Compound & Space group & Functional & Remark & Formation energy per atom [eV atom⁻¹] & lab value \\
\hline
MnFePt$_{6}$ & Fm$\bar{3}$m & PET-OMat-S (machine-learned potential) & not the ground state & -0.29 & - \\
MgCd$_{2}$O$_{3}$ & Cm & DFT-PBEsol & doubtful: it includes the strain energy of another functional's geometry & -1.53 & - \\
Zn2GeSiN4 & P21 & DFT (LDA) & - & -0.86 & - \\
K$_{8}$TiPbO$_{8}$ & P1 & DFT-PBEsol & - & -1.73 & - \\
Sn$_{2}$PtS$_{2}$Se$_{4}$ & Cm & DFT-PBE & doubtful: it includes the strain energy of another functional's geometry & -0.33 & - \\
Mg2Zn3S3Se2 & R3m & DFT-PBEsol & - & -0.96 & - \\
beta-Si$_{3}$N$_{4}$ & - & DFT-PBE & doubtful: it includes the strain energy of another functional's geometry & -1.09 & formation enthalpy = -828 kJ/mol (powder, 298.15 K, fluorine combustion calorimetry) \\
LaYCo$_{4}$Au$_{4}$As$_{4}$ & Pm & PET-OMat-S (machine-learned potential) & - & -0.33 & - \\